ordered In0.875Al0.125As in F-43m, No. 216 was studied in DD-r²SCANH with spin-orbit coupling, where its computed band gap equals 0.65 eV.
NaBiS2 in P2/c, No. 13 was studied in HSE06 with spin-orbit coupling, where its computed band gap equals 0.78 eV. Experiment gives NaBiS2 (alloy, Fm-3m) a band gap of 1.4 eV (nanostructure, optical absorption).
Fe14CoAl in Cmmm, No. 65 was studied in r²SCAN, where its computed band gap equals 0.00 eV.
Within r²SCAN+rVV10, TlSbSi2S6 in C2/c, No. 15 is found to have a computed band gap of 2.34 eV.